First-principles data

## Y5InN6 in P2/m, monoclinic
GGA-PBEsol results
heat of formation: -1.5 eV/atom

## lithium aluminium oxide (LiAlO2) in I-42d, tetragonal
BLYP results
remark: doubtful: it includes the strain energy of another functional's geometry
heat of formation: -3.0 eV/atom
measured: LiAlO2 (P41212): formation enthalpy -1190 kJ/mol (298 K, Kubaschewski's thermochemical tables)